DFT results

[optB88-vdW] NbCo3 (space group P63mc): net moment = 0.48 μB per atom [measured: NbCo3 (C15, Fd-3m): saturation moment per atom = 0.128 μB]
[HSE] santarosaite (copper(II) metaborate): calculated band gap = 3.77 eV [measured: optical gap = 4.0 eV (roughly, the edge of charge-transfer absorption, at an unstated temperature)]
[HSE] chalcopyrite silver indium ditelluride: calculated least direct gap = 0.99 eV [measured: smallest direct gap = 1.12 eV (300 K, absorption)]
[r²SCAN-L] TlHgCl3 (thallium mercury chloride) (space group Pnma, #62): energy of formation = -0.96 eV per atom
[r²SCAN+D3] LiF (space group Fm-3m): isotropic shear modulus = 62.2 GPa, isotropic Young's modulus = 149 GPa, isotropic Poisson's ratio = 0.197, elastic constant C11 = 152 GPa, elastic constant C12 = 46.6 GPa, elastic constant C13 = 46.6 GPa [measured: shear modulus = 45 GPa, Young's modulus = 110 GPa, Poisson's ratio = 0.225, C11 = 112 GPa (293 K), C12 = 42 GPa (cubic, single crystal, 298 K)]
[r²SCAN] argyrodite-type Ag7AsS6: volume = 20.8 Å³ per atom [measured: volume = 20.52 Å³/atom (diffraction)]
[HSEsol] rutile (titanium(IV) oxide): lattice constant a = 4.547 Å, lattice constant c = 2.928 Å [measured: a = 4.59, c = 2.96 Å (powder, X-ray diffraction)]
[MS2] bismuth zinc oxyborate (space group Pba2, #32): bulk modulus = 105 GPa
[HSE06+D3] rocksalt sodium hydride: calculated band gap = 5.03 eV
[r²SCAN] La3CuO2S3 (space group Pnma, #62): volume = 19.3 Å³ per atom [measured: volume = 19.20 Å³/atom (diffraction)]
[r²SCAN-L] TiAl3-type TaPd3: net moment = 0.00 μB per atom
[r²SCAN] ε-cobalt monosilicide: lattice constant a = 4.383 Å [measured: a = 4.443 Å (FeSi type (B20))]
[r²SCAN+D3] niobium iron antimonide half-Heusler: net moment = 0.00 μB per atom
[HSEsol] CdI2-type manganese diiodide: calculated least direct gap = 3.64 eV [measured: MnI2 (P-3m1): band gap = 4.4 eV (film, 1 layer, scanning tunnelling microscopy and spectroscopy)]
[r²SCAN] Li3NiCoMnO6 (space group C2, #5) (remark: with HSE06's ε∞): highest phonon at Γ with LO-TO splitting = 704 cm⁻¹
[B3LYP] spinel zinc gallium oxide (remark: of the electrons alone, at long wavelengths): refractive index = 1.92, birefringence = 0.000 [measured: refractive index = 1.948 (spinel, single crystal, at 600 nm, ellipsometry)]
[PBE+U] alpha-molybdic oxide (space group Pnma, #62) (remark: it relaxed far from the starting structure; without LO-TO splitting): top optical phonon = 1025 cm⁻¹ [measured: highest zone-centre phonon = 996 cm⁻¹ (298 K, b_u Mo-O1 stretch, infrared spectroscopy)]
[HSE06+D3] RbInS2 (space group C2/c): calculated least direct gap = 3.38 eV
[AM05] L12 ThRh3: energy of formation = -0.66 eV per atom [measured: formation enthalpy = -241 kJ/mol (high-temperature direct synthesis calorimetry)]
[PBE0] ammonium chloride (space group P-43m, #215): calculated band gap = 7.12 eV
[r²SCAN] zero-dimensional perovskite tetracesium lead hexabromide: cohesive energy = 3.04 eV per atom
[vdW-DF3-opt2] rutile GeO2 (space group P42/mnm): calculated band gap = 1.46 eV [measured: band gap = 4.68 eV (rutile)]
[r²SCAN] LuSi (space group Cmcm): cohesive energy = 5.35 eV per atom
[optB86b-vdW] NbRh3 (space group Pm-3m): lattice constant a = 3.869 Å [measured: a = 3.865 Å (diffraction)]
[HSE] orthorhombic caesium lead bromide (space group Pnma, #62): electronic permittivity = 3.84
[revTPSS] Mn2ZnAs2 (manganese zinc arsenide) (space group P-3m1, #164): calculated band gap = 0.00 eV
[CAM-B3LYP] cubic scandium(III) oxide (space group Ia-3, #206), r2SCAN-optimized structure: calculated least direct gap = 8.91 eV [measured: band gap = 5.7 eV]
[r²SCANh] sphalerite-type cadmium(II) telluride: calculated least direct gap = 1.65 eV [measured: band gap = 1.44 eV (298 K)]
[AM05] LaPdBi (space group F-43m): energy of formation = -0.97 eV per atom
[r²SCAN] cubic Laves phase NdIr2: volume = 18.6 Å³ per atom [measured: volume = 18.33 Å³/atom (diffraction)]
[vdW-DF3-opt2] rocksalt uranium(II) oxide: net moment = 0.95 μB per atom
[vdW-DF3-opt2] chalcopyrite ZnSnAs2 (space group I-42d): energy of formation = -0.17 eV per atom [measured: formation enthalpy = -58.6 kJ/mol]